Crystal; Symmetry; System; Method; Remark; Ionization potential [eV]; measured
(001) Li₄NF surface; I4₁/a; 7.4 Å thick film; GGA-PBEsol; -; 2.49; -
SnSSe; P3m1; free-standing 2D crystal, 1 monolayer; PBE+D3; doubtful; 6.01; -
YScIn2N4; Cm; (010) surface, 6.6 Å film; GGA-PBEsol; -; 4.13; -
(110) lithium metagermanate surface; Cmc2₁; 9.5 Å thick film; HSE06@PBE; -; 7.35; -
SnGe3; P3m1; (11-20) surface, 8.4 Å film, hydrogen-capped; GGA-PBE; -; 4.69; -
ordered W₀.₅Mo₀.₅O₃; Amm2; free-standing 2D crystal, 1 monolayer; GGA-PBE; doubtful; 8.06; -
(112̄0) NaLaOSe surface; R3m; 8.0 Å thick film; r²SCAN; -; 4.83; -
(101̄0) In₆SbAs₂P₃ surface; P31m; 6.5 Å thick film; r²SCAN+D3(BJ); -; 5.38; -
(100) ordered Sn₀.₅Si₀.₅O₂ surface; Pmn2₁; 5.9 Å thick film; GGA-PBEsol; -; 7.54; -
(112̄0) w-boron nitride surface; -; 3.8 Å thick film; HSE06@PBE; -; 7.08; -
CuInSe2; R3m; (11-20) surface, 6.1 Å film; GGA-PBEsol; -; 4.87; CuInSe2 (I-42d): ionisation energy 5.65 eV (single crystal, (011) face, photoelectron spectroscopy)
(112̄0) Mg₂HgZn₂Te₅ surface; R3m; 4.5 Å thick film; RPBE; -; 5.50; -
Ga6Se3TeS2; -; sheet; r²SCAN; doubtful; 6.07; -
(100) ordered Si₀.₅Ge₀.₅ surface; Ama2; d_slab = 5.9 Å, hydrogen termination; r²SCAN; -; 4.84; -
WMoS4; Pmmn; sheet, 1 layer; HSE06@PBE; -; 5.99; -
boron arsenide; P6₃/mmc; free-standing 2D crystal, 1 monolayer; HSE; -; 5.21; -
(110) sodium nitrite surface; Imm2; 9.1 Å thick film; revTPSS; -; 5.74; -
gold(I) bromide; -; tellurium substituting for bromine (Te_Br) in a sheet, with 5.56% tellurium; GGA-PBEsol; doubtful: the cells may differ in a second way, such as a distortion that only some of them made, so their differences needn't come from the stated change; 5.23; -
(010) Rb₂CaHfSe₄ surface; C2/m; 10.1 Å thick film; GGA-PBEsol; -; 3.99; -
Cd2I3Cl; R-3m; sheet, 1 layer; HSE06@PBE; -; 6.89; -
bridgmanite (magnesium metasilicate); Pnma; (100) slab, 9.9 Å thick film; GGA-PBEsol; -; 6.37; -
tetradymite-type Sb₂SeTe₂; R3̄m; free-standing 2D crystal, number of layers: 2; RPBE+D3(BJ); -; 4.70; -
Cr₂Si₂TeS₅; -; free-standing 2D crystal; HSE; "not the ground state; doubtful"; 5.96; -
(010) AgAlSSe surface; Cc; 12.2 Å thick film; GGA-PBEsol; -; 5.81; -
InSbSTe₂; R3m; free-standing 2D crystal, number of layers: 2; PBE+D3; doubtful; 5.28; -
Al4AsSb3; R3m; (11-20) surface, 8.5 Å film; PBE+D3(BJ); -; 4.97; -
(100) In₃AsSb₂ surface; I4̄m2; 6.8 Å thick film; GGA-PBEsol; -; 4.63; -
WMoSe₃Te; P2/m; free-standing 2D crystal, 1 monolayer; HSE06@PBE; doubtful; 4.98; -
K2S; Fm-3m; (111) surface, 17.0 Å film; HSE06@PBE; -; 3.95; -
(010) monoclinic hafnium oxide surface; P2₁/c; 10.3 Å thick film; GGA-PBEsol; -; 3.66; -
gallium telluride; R3m; free-standing 2D crystal, number of layers: 3; r²SCAN+rVV10; doubtful; 4.93; GaTe (C2/m): ionisation energy 4.95 eV
ordered Hf₀.₅Zr₀.₅Se₂; C2/m; free-standing 2D crystal, 1 monolayer; GGA-PBE; -; 5.63; -